Calculated properties

crystal  space group  case  method  remark  result  lab value
As1 Ga1 In3 N3  P3m1  -  DFT-r2SCAN  -  softest optical mode frequency at q = 0 (negative if unstable) 35.29 cm^-1  -
Al1 La3 O6  P3m1  -  HSE06@PBE  -  calculated E_gap 3.81 eV  -
Al2 As1 P1  P3m1  -1.6% uniaxial strain along [0001]  GW (G0W0 from PBE)  -  calculated E_gap 2.37 eV  -
Cd1 Hg1 S1 Te1  P3m1  -1% biaxial strain in the (0001) plane  vdW-DF-C09  -  softest optical mode frequency at q = 0 (negative if unstable) 13.35 cm^-1  -
CsLuS2  P63/mmc  +1.5% biaxial strain in the (0001) plane  TPSS  -  calculated E_gap 2.29 eV  -
KLiNb2O6  R32  at 12 GPa  HSE06@PBE  -  calculated E_gap 3.99 eV  -
Br1 P1 Zn2  -  two-dimensional (2D) nanosheet, +0.75% uniaxial strain along a shortest lattice vector  DFT-PBEsol  doubtful  CBM depth below vacuum 4.06 eV  -
Cu3 Ni3 Sn2  Pm  -3% uniaxial strain along [001], other dimensions held  MACE-MPA-0 (machine-learned potential)  -  strain energy per atom 8.380 meV per atom; stress along the uniaxial loading direction (positive for tension) -7.121 GPa  -
Ge3 La1 Rh1  I4mm  -  DFT-r2SCAN  -  D(E) averaged from about 0.2 eV below to about 0.2 eV above E_F 0.313 states/eV per atom  -
Bi1 In2 Sb1 Te4  C2/m  -  PET-OMat-S (machine-learned potential)  -  softest optical mode frequency at q = 0 (negative if unstable) 37.50 cm^-1  -
Y166 (YMn6Sn6)  P6/mmm  -1.2% uniaxial strain along [0001]  DFT-PBE  -  D(E) averaged from about 0.4 eV below to about 0.4 eV above E_F 0.583 states/eV per atom; spin polarization P close to the Fermi level -16.44 %; maximum local spin moment 2.315 Bohr magnetons; strain energy per atom 1.774 meV per atom; stress along the uniaxial loading direction (positive for tension) -2.668 GPa  unstrained YMn6Sn6 (P6/mmm): ordered moment 2.15 μB (for Mn, roughly, at 2 K, by neutron diffraction)
CoPt2Cu2  R3m  -1.5% uniaxial strain along [11-20]  DFT-PBEsol  -  D(E) averaged from about 0.2 eV below to about 0.2 eV above E_F 0.764 states/eV per atom; spin polarization P close to the Fermi level -53.31 %; maximum local spin moment 1.780 Bohr magnetons; strain energy per atom 2.725 meV per atom; stress along the uniaxial loading direction (positive for tension) -4.705 GPa  -